First-principles data

Task: estimate the r2SCAN result for Mn substituting for Te in TeO3 [R-3c] (6.25% Mn).
Answer: computed width of the largest electronic gap close to EF 1.410 eV and computed E_gap (HOMO-LUMO) 0.000 eV
Measurements on undoped TeO3 (VF3-type rhombohedral (phase I, beta-TeO3), R-3c) find a band gap of 3.25 eV (powder).